formula; space group; case; functional; remark; net magnetic moment [μB/atom]; experiment
(010)-oriented Zn₆MnMg surface; #38; 4.1 Å thin film; AM05; -; 0.41; -
Co₄Fe; -; slab model of the (0001) surface, slab thickness ca. 8 Å, Miller indices {111} in the underlying cubic lattice, Pt substitution at the outermost Co positions; DFT (PBEsol); -; 1.57; -
L12 Pt₃Co; -; -; DFT (PBEsol); -; 0.71; saturation moment per atom 0.7 μB
(100)-oriented IrCs₂ClBr₅ surface; #107; 11.0 Å thin film; DFT (PBEsol); -; 0.11; -
NiPtF₂; #166; -; r2SCAN meta-GGA; doubtful; 0.62; -
MoSe2; Pa-3; -; AM05; -; 0.65; -
(110)-oriented CrCs₂F₆ surface; #225; 9.4 Å thin film; N12-SX; -; 0.22; -
CoBa₂N₂; -; slab model of the (001) surface, ~13 Å thick, indexed on the ordered crystal's axes, outermost N replaced by P; DFT-LDA; -; 0.29; -
Pd₄Cr; -; slab model of the (001) surface, roughly 8 Å in thickness, outermost Cr sites occupied by Ta; HSE06 hybrid DFT; -; 0.45; -
MnSrSi; #129; -; N12; -; 0.61; -
Mn3C2; R-3c; -; r2SCAN meta-GGA; -; 1.36; -
Ni₂TmP₂; #139; -; HSE06 hybrid DFT; -; 0.26; -
SrCoZnP; P4/nmm; -; r2SCAN meta-GGA; -; 0.13; -
(110)-oriented zircon-type CrEuO₄ surface; -; 5.2 Å thin film; HISS; -; 1.17; -
Ga₂IrFe₂RuTi₂; #115; -; DFT-LDA; -; 0.02; -
PdGdSb; -; slab model of the (10-10) surface, roughly 8 Å in thickness, outermost Pd sites occupied by Ni; HSE03; -; 2.33; -